Calculated properties

TaN in P63/mmc, -1.5% biaxial strain in the (11-20) plane, other dimensions held by DFT-PBE => density of states N(E) averaged over approximately E_F ± 0.2 eV 0.164 states/eV per atom, Fermi velocity averaged over the Fermi surface 4.444 10⁵ m/s, strain energy E_s 12.71 meV atom⁻¹, mean in-plane stress (negative in compression) -12.95 GPa
Pt3PdSi4 in Pm, no. 6, biaxial ε_∥ = +3.6%, (100) plane by DFT-PBEsol => longest Pd–neighbour distance in the first coordination sphere 3.005 Å, ε_⊥ (normal to the (100) plane) -3.159 %
Na3Y3Se5S in Cm, no. 8, P = 4 GPa by DFT-r2SCAN => longest Na–neighbour distance in the first coordination sphere 2.960 Å, ΔV/V -7.629 %
La2YLuO6 in P2_1/c, no. 14, +3% biaxial strain parallel to (001), zero out-of-plane strain by DFT-PBE => mean nearest-neighbor separation 2.296 Å, shortest O–neighbor distance in the first coordination shell 2.253 Å, longest O–neighbour distance in the first coordination sphere 2.614 Å
La4AgAuCu2Se8 in P2, no. 3, uniaxially strained by +1.5% along [010] by DFT-PBEsol => cell volume per atom 23.5 Å3/atom
rock-salt LaSb, biaxial ε_∥ = -1%, (001) plane by DFT-PBEsol => cell volume per atom 32.9 Å3/atom [expt.: unstrained LaSb (Fm-3m): volume 34.35 Å³/atom (diffraction)]
ScCu2AlO4 in C2/m, +2.25% shear strain between [010] and [100] by DFT-PBEsol (remark: doubtful: the k-points may have missed a band edge, or a crossing of bands) => theoretical band-gap energy 1.98 eV
TiSiC2 in R3m, no. 160, biaxial ε_∥ = +1.5%, (0001) plane by DFT-PBEsol => strain energy E_s 6.301 meV atom⁻¹, mean in-plane stress (negative in compression) 5.729 GPa
CoGe2TeO6 in Fm-3m, no. 225 by PET-OMat-S (machine-learned potential) => cell volume per atom 12.3 Å3/atom
GaAl3As4 in Pm by GW (G0W0@PBE) => theoretical minimum vertical band gap 1.783 eV [expt.: Ga0.25Al0.75As (alloy, F-43m): smallest direct gap 2.42 eV (300 K, Schottky barrier photoresponse)]
Al2B2N3As in P3m1, no. 156 by SevenNet-0 (machine-learned potential) (remark: doubtful: it includes the strain energy of another functional's geometry) => formation enthalpy -0.22 eV/atom
MgCaAl4O8 in F-43m by MACE-MPA-0 (machine-learned potential) => cell volume per atom 10.4 Å3/atom
HgPI in R3m, no. 160 by PBE+D4 (remark: doubtful: it includes the strain energy of another functional's geometry) => formation enthalpy -0.02 eV/atom
M'-YTaO4, P = 7.5 GPa by BLYP => hole conductivity effective mass (directional harmonic mean) 1.880 m₀
MoSSe, nanosheet, +0.5% in-plane uniaxial strain perpendicular to the shortest lattice vector by DFT-PBEsol => strain energy E_s 0.227 meV atom⁻¹, σ_2D (uniaxial, tensile positive) 0.607 N/m
CrPCl in P3m1, no. 156 by rev-vdW-DF2 => cell volume per atom 18.9 Å3/atom